Computed values

Within r2SCAN, monoclinic Cu2PbNaF7 (Cc) is found to have an average volume per atom of 13 Å3/atom.
triclinic H3Br3O2 (P1) was studied in optB86b-vdW, where its average volume per atom equals 21 Å3/atom.
HgAl(CO3)2 (R-3) was studied in r2SCAN, where its average volume per atom equals 11 Å3/atom.
HfCo2Be3 (P6/mmm) was studied in PBE, where its average volume per atom equals 11 Å3/atom.
Within r2SCAN, orthorhombic AlKICl3 (Pna21) is found to have an average volume per atom of 36 Å3/atom.
Within r2SCAN, rhombohedral CuCs3C4 (R-3m) is found to have an average volume per atom of 30 Å3/atom.
Within PBE, monoclinic Be2Li8Rb2O7 (Cm) is found to have an average volume per atom of 12 Å3/atom.
Experiment gives KAgC2N2 (P-31c) a volume of 23.02 Å³/atom (diffraction). trigonal KAgC2N2 (P-31m) was studied in r2SCAN, where its average volume per atom equals 22 Å3/atom.
Within r2SCAN+rVV10, Cs2TiS3 (C2/m) is found to have an average volume per atom of 34 Å3/atom.
cubic Al4Ir3Mo (Im-3m) was studied in PBE, where its average volume per atom equals 14 Å3/atom.
In the lab, CsPbBr3 (Pm-3m) shows a volume of 40.45 Å³/atom (diffraction). Within PBE, cubic CsPbBr3 (Pm-3m) is found to have an average volume per atom of 43 Å3/atom.
In the lab, RuB2 (Pmmn) shows a volume of 8.97 Å³/atom (diffraction). RuB2 (Pnma) was studied in r2SCAN+rVV10, where its average volume per atom equals 9 Å3/atom.
When TaTe2Cl6 (P-1) is measured, the volume is 28.74 Å³/atom (diffraction). monoclinic TaTe2Cl6 (C2/m) was studied in r2SCAN+rVV10, where its average volume per atom equals 30 Å3/atom.
Within r2SCAN, Au2Al2Sn (P63/mmc) is found to have an average volume per atom of 20 Å3/atom.
AgAuI2 (C2/m) was studied in r2SCAN+rVV10, where its average volume per atom equals 33 Å3/atom.
rhombohedral Ni3Na4TeO8 (R-3m) was studied in r2SCAN, where its average volume per atom equals 11 Å3/atom.
When ZrNiSn (F-43m) is measured, the volume is 18.91 Å³/atom (diffraction). Within r2SCAN, half-Heusler zirconium nickel tin (F-43m) is found to have an average volume per atom of 19 Å3/atom.
Within r2SCAN, hexagonal BeKSb (P-6m2) is found to have an average volume per atom of 28 Å3/atom.
orthorhombic MnPb4S5 (Pmmn) was studied in r2SCAN, where its average volume per atom equals 26 Å3/atom.
As measured, Sn3Au3K (Pmmn) has a volume of 23.64 Å³/atom (293 K, diffraction). Within PBE, orthorhombic Sn3Au3K (Pmmn) is found to have an average volume per atom of 25 Å3/atom.
Within r2SCAN, hexagonal La5As3Te (P63/mcm) is found to have an average volume per atom of 29 Å3/atom.
In experiments on AuLaGe (P63mc), the volume is 23.45 Å³/atom (diffraction). Within PBE, hexagonal AuLaGe (P63/mmc) is found to have an average volume per atom of 24 Å3/atom.
When Zr2O(PO4)2 (Cmce) is measured, the volume is 13.06 Å³/atom (diffraction). monoclinic Zr2O(PO4)2 (zirconium oxide phosphate) (C2/m) was studied in r2SCAN, where its average volume per atom equals 13 Å3/atom.
Within r2SCAN, monoclinic LuNaO2 (C2/m) is found to have an average volume per atom of 13 Å3/atom.
In the lab, MnP (Pnma) shows a volume of 12.34 Å³/atom (diffraction). cubic MnP (manganese phosphide) (P213) (NM calculation) was studied in PBE, where its average volume per atom equals 11 Å3/atom.
In the lab, TiSe2 (P-3m1) shows a volume of 21.60 Å³/atom (diffraction). Within PBE, trigonal TiSe2 (titanium diselenide) (P-3m1) (NM calculation) is found to have an average volume per atom of 24 Å3/atom.
Within r2SCAN, NaMn2SbTe (I4mm) is found to have an average volume per atom of 28 Å3/atom.
half-Heusler RhTiSb was studied in r2SCAN, where its average volume per atom equals 19 Å3/atom.
Within r2SCAN, orthorhombic IrOs4Nb2Ta (Pmmm) is found to have an average volume per atom of 15 Å3/atom.
In experiments on Pd2B (Pnnm), the volume is 12.47 Å³/atom (diffraction). orthorhombic Pd2B (Pnnm) was studied in r2SCAN, where its average volume per atom equals 13 Å3/atom.
When Na4SnO4 (P-1) is measured, the volume is 15.05 Å³/atom (293 K, diffraction). triclinic Na4SnO4 (sodium orthostannate) (P-1) was studied in PBE, where its average volume per atom equals 16 Å3/atom.
Within r2SCAN+rVV10, monoclinic Pd2IBrCl2 (Pc) is found to have an average volume per atom of 25 Å3/atom.